{"formula": "MgMoN₂", "sg": "P6₃/mmc", "case": "+1% (0001) biaxial strain", "xc": "PET-MAD-S 1.6 (machine-learned potential)", "mean lattice thermal conductivity at 300 K [W/(m K)]": 44.33, "lattice thermal conductivity across the c axis at 300 K [W/(m K)]": 53.73, "lattice thermal conductivity along the c axis at 300 K [W/(m K)]": 25.52, "mean lattice thermal conductivity at 300 K with a single isotope of each element [W/(m K)]": 54.59}
{"formula": "LiIrGa2", "sg": "Fm-3m", "experiment": "volume 13.53 Å³/atom (diffraction)", "xc": "LDA", "volume [Å³ per atom]": 13}
{"formula": "sodium bifluoride (NaHF₂)", "sg": "R-3m", "case": "at 6 gigapascals", "xc": "PBEsol", "lowest optical phonon at the zone centre (negative if imaginary) [cm⁻¹]": 184.7}
{"formula": "MgNi₂Sn", "sg": "Fm-3m", "experiment": "volume 14.17 Å³/atom (diffraction)", "xc": "LDA", "volume [Å³ per atom]": 14}
{"formula": "copper dialuminide (CuAl₂)", "sg": "P-3m1", "xc": "PBE", "density of states within about 0.2 eV of the Fermi level [states/eV per atom]": 0.233}
{"formula": "NaAlSi", "sg": "P4/nmm", "case": "+2% biaxial strain in the (001) plane, other dimensions held", "experiment": "unstrained NaAlSi (anti-PbFCl type, tetragonal, P4/nmm): resistivity 900 μΩ cm (single crystal, in the basal plane, 300 K, four-terminal resistivity)", "xc": "PBEsol", "remark": "doubtful", "resistivity at 300 K [μΩ cm]": 92}
{"formula": "rhombohedral sodium azide", "case": "ε = +3% along [11-20], all other strain components zero", "xc": "HSE06@PBE", "calculated smallest direct gap [eV]": 5.729}
{"formula": "rock-salt ScSb", "sg": "Fm-3m", "case": "+1% biaxial strain in the (110) plane, other dimensions held", "xc": "LDA", "density of states within about 0.2 eV of the Fermi level [states/eV per atom]": 0.186, "mean Fermi velocity [10⁵ m/s]": 6.638}
{"formula": "rock-salt YS", "sg": "Fm-3m", "case": "+2% uniaxial strain along [110]", "experiment": "unstrained YS (Fm-3m): density 4.95 g/cm³", "xc": "PBEsol", "density [g/cm³]": 4.912, "mean distance to the nearest neighbour [Å]": 2.728, "shortest distance from S to its first shell of neighbours [Å]": 2.728, "longest distance from S to its first shell of neighbours [Å]": 2.738, "mean transverse strain [%]": -0.739}
{"formula": "IrAu", "sg": "Pm-3m", "xc": "PBE", "density of states within about 0.2 eV of the Fermi level [states/eV per atom]": 1.632, "mean Fermi velocity [10⁵ m/s]": 3.513}
{"formula": "lithium iodide (LiI)", "sg": "Fm-3m", "case": "+0.75% (001) biaxial strain", "experiment": "unstrained LiI (Fm-3m): volume 27.00 Å³/atom (diffraction)", "xc": "CHGNet 0.3.0+D3(BJ) (machine-learned potential)", "volume [Å³ per atom]": 25}
{"formula": "Al₂AsP", "sg": "R-3m", "xc": "PBEsol", "formation energy [eV per atom]": -0.3}
{"formula": "c-boron phosphide", "case": "at 20 gigapascals", "experiment": "BP (F-43m) at ambient pressure: band gap 2.0 eV (298 K)", "xc": "HSE06@PBE", "calculated band gap [eV]": 1.8}
{"formula": "ZrNbC2", "sg": "Pmmn", "case": "2 + 2 superlattice", "xc": "PBEsol", "mean distance from Nb to its 6 nearest neighbours [Å]": 2.252}
{"formula": "PbF2", "sg": "Fm-3m", "experiment": "bulk modulus 60.7 GPa (β)", "xc": "PBEsol", "bulk modulus [GPa]": 77}
{"formula": "hexagonal titanium diboride", "experiment": "formation enthalpy -323.84 kJ/mol, or -1.1188 eV/atom (AlB2 type, 298 K)", "xc": "PBE", "remark": "doubtful: it includes the strain energy of another functional's geometry", "formation energy [eV per atom]": -1.1}